First-principles data

Boltzmann equation in r2SCAN+U run on orthorhombic chromium(III) vanadate [Cmcm] (remark: without scattering by spins) finished: lattice thermal conductivity anisotropy κ_max/κ_min at room temperature (r2SCAN+U, BTE) = 1.10, smallest principal value of the lattice thermal conductivity tensor at room temperature from the Boltzmann transport equation with r²SCAN+U = 26.45 W/m-K, κl,avg (300 K, phonon BTE, r2SCAN+U) = 28.24 W/m-K, mean phonon thermal conductivity κph at room temperature and 50 nm grain size calculated using r2SCAN with a Hubbard U correction = 11.9 W/m-K
Boltzmann equation in r2SCAN+U run on LiV4O10 [P1] (remark: without scattering by spins) finished: lattice thermal conductivity anisotropy κ_max/κ_min at room temperature (r2SCAN+U, BTE) = 3.20, smallest principal value of the lattice thermal conductivity tensor at room temperature from the Boltzmann transport equation with r²SCAN+U = 0.71 W/m-K, κl,avg (300 K, phonon BTE, r2SCAN+U) = 1.58 W/m-K, mean phonon thermal conductivity κph at room temperature and 50 nm grain size calculated using r2SCAN with a Hubbard U correction = 1.3 W/m-K
Boltzmann equation in r2SCAN+U run on MoP2O7 [C2] (remark: without scattering by spins) finished: lattice thermal conductivity anisotropy κ_max/κ_min at room temperature (r2SCAN+U, BTE) = 2.51, smallest principal value of the lattice thermal conductivity tensor at room temperature from the Boltzmann transport equation with r²SCAN+U = 4.43 W/m-K, κl,avg (300 K, phonon BTE, r2SCAN+U) = 7.90 W/m-K
Boltzmann equation in r2SCAN+U run on orthorhombic yttrium manganate [Pnma] (remark: without scattering by spins) finished: lattice thermal conductivity anisotropy κ_max/κ_min at room temperature (r2SCAN+U, BTE) = 1.33, smallest principal value of the lattice thermal conductivity tensor at room temperature from the Boltzmann transport equation with r²SCAN+U = 4.97 W/m-K, κl,avg (300 K, phonon BTE, r2SCAN+U) = 5.82 W/m-K, mean phonon thermal conductivity κph at room temperature and 50 nm grain size calculated using r2SCAN with a Hubbard U correction = 3.8 W/m-K
Boltzmann equation in r2SCAN+U run on sarcopside-type nickel orthophosphate (remark: without scattering by spins) finished: lattice thermal conductivity anisotropy κ_max/κ_min at room temperature (r2SCAN+U, BTE) = 1.67, smallest principal value of the lattice thermal conductivity tensor at room temperature from the Boltzmann transport equation with r²SCAN+U = 6.15 W/m-K, isotropically averaged lattice contribution to the thermal conductivity at room temperature (DFT+U, r2SCAN functional) = 8.47 W/m-K
Boltzmann equation in r2SCAN+U run on Ni3(AsO4)2 [Cmce] (remark: without scattering by spins) finished: lattice thermal conductivity anisotropy κ_max/κ_min at room temperature (r2SCAN+U, BTE) = 1.28, smallest principal value of the lattice thermal conductivity tensor at room temperature from the Boltzmann transport equation with r²SCAN+U = 13.02 W/m-K, isotropically averaged lattice contribution to the thermal conductivity at room temperature (DFT+U, r2SCAN functional) = 14.84 W/m-K
Boltzmann equation in r2SCAN+U run on CuCr2O4 [I41/amd] (remark: without scattering by spins) finished: lattice thermal conductivity anisotropy κ_max/κ_min at room temperature (r2SCAN+U, BTE) = 1.13, smallest principal value of the lattice thermal conductivity tensor at room temperature from the Boltzmann transport equation with r²SCAN+U = 6.04 W/m-K, isotropically averaged lattice contribution to the thermal conductivity at room temperature (DFT+U, r2SCAN functional) = 6.60 W/m-K
Boltzmann equation in r2SCAN+U run on Sr6YMn(BO3)6 [P-1] (remark: without scattering by spins) finished: lattice thermal conductivity anisotropy κ_max/κ_min at room temperature (r2SCAN+U, BTE) = 1.12, smallest principal value of the lattice thermal conductivity tensor at room temperature from the Boltzmann transport equation with r²SCAN+U = 1.83 W/m-K, isotropically averaged lattice contribution to the thermal conductivity at room temperature (DFT+U, r2SCAN functional) = 1.93 W/m-K
Boltzmann equation in r2SCAN+U run on V2SiO4 [Fd-3m] (remark: without scattering by spins) finished: lattice thermal conductivity anisotropy κ_max/κ_min at room temperature (r2SCAN+U, BTE) = 1.00, lowest directional κL at room temperature (r²SCAN+U) = 39.6 W/m-K, κl,avg (300 K, phonon BTE, r2SCAN+U) = 39.59 W/m-K
Boltzmann equation in r2SCAN+U run on Zr2MoO6 [P-1] (remark: without scattering by spins) finished: lattice thermal conductivity anisotropy κ_max/κ_min at room temperature (r2SCAN+U, BTE) = 1.76, smallest principal value of the lattice thermal conductivity tensor at room temperature from the Boltzmann transport equation with r²SCAN+U = 13.13 W/m-K, isotropically averaged lattice contribution to the thermal conductivity at room temperature (DFT+U, r2SCAN functional) = 17.72 W/m-K
Boltzmann equation in r2SCAN+U run on Ca2Cu3O5 [Cmmm] (remark: without scattering by spins) finished: lattice thermal conductivity anisotropy κ_max/κ_min at room temperature (r2SCAN+U, BTE) = 1.49, smallest principal value of the lattice thermal conductivity tensor at room temperature from the Boltzmann transport equation with r²SCAN+U = 5.26 W/m-K, isotropically averaged lattice contribution to the thermal conductivity at room temperature (DFT+U, r2SCAN functional) = 6.32 W/m-K
Boltzmann equation in r2SCAN+U run on Co2Mn3O8 [Pmn2_1] (remark: without scattering by spins) finished: lattice thermal conductivity anisotropy κ_max/κ_min at room temperature (r2SCAN+U, BTE) = 2.19, smallest principal value of the lattice thermal conductivity tensor at room temperature from the Boltzmann transport equation with r²SCAN+U = 10.42 W/m-K, isotropically averaged lattice contribution to the thermal conductivity at room temperature (DFT+U, r2SCAN functional) = 18.45 W/m-K
Boltzmann equation in r2SCAN+U run on ZnNiO2 [R-3m] (remark: without scattering by spins) finished: lattice thermal conductivity anisotropy κ_max/κ_min at room temperature (r2SCAN+U, BTE) = 1.00, lowest directional κL at room temperature (r²SCAN+U) = 12.1 W/m-K, κl,avg (300 K, phonon BTE, r2SCAN+U) = 12.11 W/m-K
Boltzmann equation in r2SCAN+U run on MgV2O4 [I4_1/a] (remark: without scattering by spins) finished: lattice thermal conductivity anisotropy κ_max/κ_min at room temperature (r2SCAN+U, BTE) = 1.04, smallest principal value of the lattice thermal conductivity tensor at room temperature from the Boltzmann transport equation with r²SCAN+U = 34.83 W/m-K, isotropically averaged lattice contribution to the thermal conductivity at room temperature (DFT+U, r2SCAN functional) = 35.31 W/m-K
Boltzmann equation in r2SCAN+U run on mercury ferrite [Fd-3m] (remark: without scattering by spins) finished: lattice thermal conductivity anisotropy κ_max/κ_min at room temperature (r2SCAN+U, BTE) = 1.00, smallest principal value of the lattice thermal conductivity tensor at room temperature from the Boltzmann transport equation with r²SCAN+U = 3.87 W/m-K, isotropically averaged lattice contribution to the thermal conductivity at room temperature (DFT+U, r2SCAN functional) = 3.90 W/m-K
Boltzmann equation in r2SCAN+U run on KV(HPO4)(PO4) [Pc] (remark: without scattering by spins) finished: lattice thermal conductivity anisotropy κ_max/κ_min at room temperature (r2SCAN+U, BTE) = 1.93, smallest principal value of the lattice thermal conductivity tensor at room temperature from the Boltzmann transport equation with r²SCAN+U = 0.77 W/m-K, isotropically averaged lattice contribution to the thermal conductivity at room temperature (DFT+U, r2SCAN functional) = 1.06 W/m-K
Boltzmann equation in r2SCAN+U run on 9R-barium manganese trioxide [R-3m] (remark: without scattering by spins) finished: lattice thermal conductivity anisotropy κ_max/κ_min at room temperature (r2SCAN+U, BTE) = 1.20, lowest directional κL at room temperature (r²SCAN+U) = 5.92 W/m-K, κl,avg (300 K, phonon BTE, r2SCAN+U) = 6.32 W/m-K
Boltzmann equation in r2SCAN+U run on MgVO3 [Cmcm] (remark: without scattering by spins) finished: lattice thermal conductivity anisotropy κ_max/κ_min at room temperature (r2SCAN+U, BTE) = 1.34, smallest principal value of the lattice thermal conductivity tensor at room temperature from the Boltzmann transport equation with r²SCAN+U = 10.57 W/m-K, κl,avg (300 K, phonon BTE, r2SCAN+U) = 12.94 W/m-K, mean phonon thermal conductivity κph at room temperature and 20 nm grain size calculated using r2SCAN with a Hubbard U correction = 4.99 W/m-K
Boltzmann equation in r2SCAN+U run on Al2V2O7 [C2/c] (remark: without scattering by spins) finished: lattice thermal conductivity anisotropy κ_max/κ_min at room temperature (r2SCAN+U, BTE) = 1.15, smallest principal value of the lattice thermal conductivity tensor at room temperature from the Boltzmann transport equation with r²SCAN+U = 4.35 W/m-K, κl,avg (300 K, phonon BTE, r2SCAN+U) = 4.77 W/m-K, mean phonon thermal conductivity κph at room temperature and 50 nm grain size calculated using r2SCAN with a Hubbard U correction = 3.5 W/m-K
Boltzmann equation in r2SCAN+U run on VB2O4 [C2/c] (remark: without scattering by spins) finished: lattice thermal conductivity anisotropy κ_max/κ_min at room temperature (r2SCAN+U, BTE) = 1.46, smallest principal value of the lattice thermal conductivity tensor at room temperature from the Boltzmann transport equation with r²SCAN+U = 35.11 W/m-K, isotropically averaged lattice contribution to the thermal conductivity at room temperature (DFT+U, r2SCAN functional) = 41.99 W/m-K
Boltzmann equation in r2SCAN+U run on manganese(II) orthogermanate [Pnma] (remark: without scattering by spins) finished: lattice thermal conductivity anisotropy κ_max/κ_min at room temperature (r2SCAN+U, BTE) = 2.03, lowest directional κL at room temperature (r²SCAN+U) = 2.31 W/m-K, κl,avg (300 K, phonon BTE, r2SCAN+U) = 3.81 W/m-K
Boltzmann equation in r2SCAN+U run on Ca2MnSbO6 [P2_1/m] (remark: without scattering by spins) finished: lattice thermal conductivity anisotropy κ_max/κ_min at room temperature (r2SCAN+U, BTE) = 1.50, smallest principal value of the lattice thermal conductivity tensor at room temperature from the Boltzmann transport equation with r²SCAN+U = 3.71 W/m-K, κl,avg (300 K, phonon BTE, r2SCAN+U) = 4.84 W/m-K, mean phonon thermal conductivity κph at room temperature and 50 nm grain size calculated using r2SCAN with a Hubbard U correction = 3.1 W/m-K
Boltzmann equation in r2SCAN+U run on NiTiTeO6 [P-31c] (remark: without scattering by spins) finished: lattice thermal conductivity anisotropy κ_max/κ_min at room temperature (r2SCAN+U, BTE) = 1.21, smallest principal value of the lattice thermal conductivity tensor at room temperature from the Boltzmann transport equation with r²SCAN+U = 6.69 W/m-K, isotropically averaged lattice contribution to the thermal conductivity at room temperature (DFT+U, r2SCAN functional) = 7.65 W/m-K
Boltzmann equation in r2SCAN+U run on ilmenite-type manganese metastannate (remark: without scattering by spins) finished: lattice thermal conductivity anisotropy κ_max/κ_min at room temperature (r2SCAN+U, BTE) = 1.34, smallest principal value of the lattice thermal conductivity tensor at room temperature from the Boltzmann transport equation with r²SCAN+U = 6.98 W/m-K, isotropically averaged lattice contribution to the thermal conductivity at room temperature (DFT+U, r2SCAN functional) = 8.56 W/m-K
Boltzmann equation in r2SCAN+U run on Sm2MnTiO6 [P2_1/c] (remark: without scattering by spins) finished: lattice thermal conductivity anisotropy κ_max/κ_min at room temperature (r2SCAN+U, BTE) = 1.12, smallest principal value of the lattice thermal conductivity tensor at room temperature from the Boltzmann transport equation with r²SCAN+U = 3.63 W/m-K, isotropically averaged lattice contribution to the thermal conductivity at room temperature (DFT+U, r2SCAN functional) = 3.82 W/m-K
Boltzmann equation in r2SCAN+U run on manganese(II) aluminate spinel [Fd-3m] (remark: without scattering by spins) finished: lattice thermal conductivity anisotropy κ_max/κ_min at room temperature (r2SCAN+U, BTE) = 1.00, smallest principal value of the lattice thermal conductivity tensor at room temperature from the Boltzmann transport equation with r²SCAN+U = 18.79 W/m-K, κl,avg (300 K, phonon BTE, r2SCAN+U) = 18.79 W/m-K, mean phonon thermal conductivity κph at room temperature and 20 nm grain size calculated using r2SCAN with a Hubbard U correction = 6.52 W/m-K
Boltzmann equation in r2SCAN+U run on Ca4MnFe3O10 [P2_1/c] (remark: without scattering by spins) finished: lattice thermal conductivity anisotropy κ_max/κ_min at room temperature (r2SCAN+U, BTE) = 1.16, lowest directional κL at room temperature (r²SCAN+U) = 3.61 W/m-K, κl,avg (300 K, phonon BTE, r2SCAN+U) = 3.94 W/m-K
Boltzmann equation in r2SCAN+U run on inverse spinel FeGa2O4 [Imma] (remark: without scattering by spins) finished: lattice thermal conductivity anisotropy κ_max/κ_min at room temperature (r2SCAN+U, BTE) = 1.05, smallest principal value of the lattice thermal conductivity tensor at room temperature from the Boltzmann transport equation with r²SCAN+U = 21.11 W/m-K, isotropically averaged lattice contribution to the thermal conductivity at room temperature (DFT+U, r2SCAN functional) = 21.5 W/m-K
Boltzmann equation in r2SCAN+U run on vanadium(II) oxide [Pmmn] (remark: without scattering by spins) finished: lattice thermal conductivity anisotropy κ_max/κ_min at room temperature (r2SCAN+U, BTE) = 1.32, smallest principal value of the lattice thermal conductivity tensor at room temperature from the Boltzmann transport equation with r²SCAN+U = 55.59 W/m-K, isotropically averaged lattice contribution to the thermal conductivity at room temperature (DFT+U, r2SCAN functional) = 63.84 W/m-K
Boltzmann equation in r2SCAN+U run on cobalt dititanate [Cmcm] (remark: without scattering by spins) finished: lattice thermal conductivity anisotropy κ_max/κ_min at room temperature (r2SCAN+U, BTE) = 1.12, smallest principal value of the lattice thermal conductivity tensor at room temperature from the Boltzmann transport equation with r²SCAN+U = 8.32 W/m-K, κl,avg (300 K, phonon BTE, r2SCAN+U) = 8.76 W/m-K, mean phonon thermal conductivity κph at room temperature and 50 nm grain size calculated using r2SCAN with a Hubbard U correction = 4.5 W/m-K; vs expt.: thermal conductivity = 3.045 W/(m K) (polycrystal, 295 K, transient plane source)
Boltzmann equation in r2SCAN+U run on Li2BaMnV2O8 [P-3] (remark: without scattering by spins) finished: lattice thermal conductivity anisotropy κ_max/κ_min at room temperature (r2SCAN+U, BTE) = 1.16, smallest principal value of the lattice thermal conductivity tensor at room temperature from the Boltzmann transport equation with r²SCAN+U = 2.82 W/m-K, κl,avg (300 K, phonon BTE, r2SCAN+U) = 3.13 W/m-K, mean phonon thermal conductivity κph at room temperature and 20 nm grain size calculated using r2SCAN with a Hubbard U correction = 1.67 W/m-K
Boltzmann equation in r2SCAN+U run on copper(I) chromite [R-3m] (remark: without scattering by spins) finished: lattice thermal conductivity anisotropy κ_max/κ_min at room temperature (r2SCAN+U, BTE) = 1.16, smallest principal value of the lattice thermal conductivity tensor at room temperature from the Boltzmann transport equation with r²SCAN+U = 63.59 W/m-K, κl,avg (300 K, phonon BTE, r2SCAN+U) = 66.92 W/m-K, mean phonon thermal conductivity κph at room temperature and 20 nm grain size calculated using r2SCAN with a Hubbard U correction = 14.17 W/m-K; vs expt.: thermal conductivity = 5.5 W/(m K) (polycrystal, 300 K)